LaI3 (Cmcm): theory against experiment

Formation energy. Measurements give -666.93 kJ/mol, or -1.7281 eV/atom (formation enthalpy, 298 K), -700.9 kJ/mol, or -1.816 eV/atom (formation enthalpy, PuBr3 type) and -668.9 kJ/mol, or -1.733 eV/atom (formation enthalpy, 298 K). Calculations give -1.89 eV/atom with SevenNet-l3i5+D3(BJ) (machine-learned potential), -1.943 eV/atom with rev-vdW-DF2, -1.92 eV/atom with vdW-DF3-opt2, -1.773 eV/atom with r2SCAN+rVV10, -2.135 eV/atom with HSE06+D3(BJ), -1.764 eV/atom with HSE06+D3, -1.936 eV/atom with MACE-MPA-0+D3(BJ) (machine-learned potential), -2.047 eV/atom with r2SCAN+D4, -1.96 eV/atom with optB86b-vdW, -1.778 eV/atom with r2SCAN, -2.06 eV/atom with r2SCAN+D3(BJ), -1.542 eV/atom with PBEsol and -1.945 eV/atom with rVV10.

Density. Experiment gives 5.63 g/cm³ and 5.6 g/cm³ (orthorhombic, 298 K). Calculations give 5.39 g/cm³ with r2SCAN+D4, 5.61 g/cm³ with PBEsol, 5.89 g/cm³ with HSE06+D3, 5.469 g/cm³ with r2SCAN+D3(BJ), 5.52 g/cm³ with r2SCAN+rVV10 and 5.2 g/cm³ with r2SCAN.

Cohesive energy. Measurements give 3.67 eV per atom (heats of formation). Calculations give 3.7 eV/atom with r2SCAN and 3.92 eV/atom with r2SCAN+rVV10.

Band gap. In the lab it is 3.3 eV. Calculations give 1.75 eV with LDA, 2.26 eV with r2SCAN+D4, 1.72 eV with rVV10, 1.76 eV with rev-vdW-DF2, 2.42 eV with HSE06+D3, 1.79 eV with optB86b-vdW, 1.79 eV with vdW-DF3-opt2, 2.65 eV with HSE06, 2.89 eV with TASK, 2.16 eV with r2SCAN+rVV10, 2.36 eV with r2SCAN, 3.20 eV with DD-RSH-CAM, 3.03 eV with DD-r2SCANH with spin-orbit coupling and 1.77 eV with PBEsol.